Within B3PW91, CaHgF4 (P4/mmm) is found to have a calculated band-gap energy of 4.63 eV.
Within rVV10, CoC2N2S2 (C2/m) (remark: doubtful) is found to have a volume of 15.3 Å³ per atom. Experiment gives it a volume of 16.72 Å³/atom (300 K, diffraction).
Within HSE, RbBiIn2I6 (R3) is found to have a calculated band-gap energy of 2.49 eV.
Within PBEsol+SOC, VH4O2BrCl (Cm) (remark: not the ground state; doubtful: the cell and its end members may not have kept one structure) is found to have a VH4O2Cl2–VH4O2Br2 mixing energy (C2/m endmembers as reference) of 2.812 meV/atom.
AgCuAl2Te4 (I-4) (+3% biaxial strain in the (100) plane, other dimensions held) was studied in GGA-PBEsol (remark: doubtful), where its ⟨ε∞⟩ equals 10.07 and its static refractive index n(0) averaged over directions equals 3.174.
Within HSE, TiTa4Mo (C2/m) (+1.5% uniaxial strain along [100]) is found to have a volume of 17.5 Å³ per atom.
niobium pentoxide (Nb2O5) (Fdd2) was studied in r²SCAN (remark: doubtful: it relaxed to a cell whose proportions differ from the given one's by over 8%), where its volume equals 22.6 Å³ per atom. When Nb2O5 (C2/c) is measured, the volume is 11.91 Å³/atom (diffraction).
Within GGA-PBEsol, VMo3 (Fm-3m) is found to have a B0 of 263 GPa.
SrSn2Te3 (P-3m1) was studied in TM, where its volume equals 33.3 Å³ per atom.
Zr2Ta2Cu (I4/mmm) was studied in GGA-PBEsol, where its elastic modulus C33 equals 157.4 GPa, its elastic modulus C44 equals 62.74 GPa, its isotropically averaged Drude plasma energy equals 4.763 eV, its ωp (basal plane) equals 5.216 eV, its ωp ∥ c equals 3.693 eV and its direction-averaged ρλ equals 8.982 10⁻¹⁶ Ω m².
Ta3Nb3CN2 (P3m1) was studied in GGA-PBEsol, where its formation energy per atom equals -0.84 eV per atom.
Within r²SCAN, Sr2Cr3As2O2 (I-4m2) (at 4 GPa) is found to have a calculated band-gap energy of 0.00 eV.
Cu3VS2Te2 (Cmm2) was studied in PET-OMAD-S (machine-learned potential) (remark: without LO-TO splitting), where its ω_max(Γ) equals 420 1/cm.
Ag2ZnPbS4 (I-4) was studied in PET-OMat-S (machine-learned potential), where its Voigt–Reuss–Hill shear modulus equals 15.70 GPa, its Hill Young's modulus EH equals 42.78 GPa, its elastic modulus C11 equals 64.98 GPa, its elastic modulus C12 equals 47.93 GPa, its elastic modulus C13 equals 44.85 GPa and its elastic modulus C33 equals 62.34 GPa.
Within PET-MAD-S 1.6 (machine-learned potential), germanium ditelluride (GeTe2) (P3121) is found to have a volume of 34.3 Å³ per atom.
Within HSE, TiCuAl2 (P4/mmm) (remark: doubtful: it includes the strain energy of another functional's geometry) is found to have a formation energy per atom of -0.41 eV per atom.
TaMoIr2 (I-4m2) was studied in MACE-MPA-0 (machine-learned potential), where its wavenumber of the lowest-lying optical phonon at the Brillouin zone centre (negative if imaginary) equals 76.81 1/cm.
YInO3 (Pnma) (+3% biaxial strain in the (001) plane, other dimensions held) was studied in r²SCAN, where its wavenumber of the lowest-lying optical phonon at the Brillouin zone centre (negative if imaginary) equals 70.32 1/cm.
Within mTASK, SrSn4Se5 (Immm) (-3% uniaxial strain along [010]) is found to have a calculated smallest valence-to-conduction band gap at the same k-point of 0.657 eV.
Within GGA-PBEsol, Ir3ZnGa2 (P4/mmm) is found to have a B0 of 244 GPa.
Be2Cd2SeTe3 (Fmm2) was studied in r²SCAN (remark: doubtful), where its CBM effective mass equals 0.17 m0.
In2Al5Sb4As3 (R3m) was studied in r2SCAN+SOC, where its formation energy per atom equals -0.35 eV per atom.
Cs3SbTe3 (R3m) was studied in MACE-MPA-0 (machine-learned potential) (remark: without LO-TO splitting), where its ω_max(Γ) equals 150 1/cm.
Within GGA-PBEsol, Sc4Sb3Se (Pmm2) is found to have a B0 of 74 GPa.